Calculated properties

Ag3VTe4 (P-43m) / r2SCAN+rVV10 / modulus of elasticity in shear 8 GPa / modulus of elasticity 22 GPa
orthorhombic magnesium orthovanadate(110) (Cmce) / r2SCAN+rVV10 / surface energy per unit area 1.21 J/m²
CuTaS3 (Pnma), Cu vacancy / the study of a defect (r2SCAN, against HSE06's band edges) / ΔEf of the defect at midgap under optimal growth conditions for its formation 0.71 eV
YPO4 (P21/c) / r²SCAN / bulk modulus B0 136 GPa [experimental value: YPO4 (zircon, I41/amd): bulk modulus = 149 GPa (300 K, synchrotron powder XRD)]
tetragonal Na2CaMn2GeV2O12 (I41/acd) / r²SCAN / atomic volume 11.6 Å³ per atom
rhombohedral neptunium(III) telluride (R-3m) / HSE / theoretical minimum direct band gap 1.89 eV / theoretical Eg^SOC 1.30 eV
orthorhombic sodium chromate(VI) / revTPSS / density ρ 2.73 g/cm3 [experimental value: density = 2.723 g/cm³ (orthorhombic, 298 K)]
hexagonal barium copper phosphide (BaCuP) (P63/mmc) / r2SCAN+rVV10 / density ρ 5.58 g/cm3 / cohesive energy (E_coh) 4.20 eV per atom / electronic DOS g(EF) 0.113 per eV per atom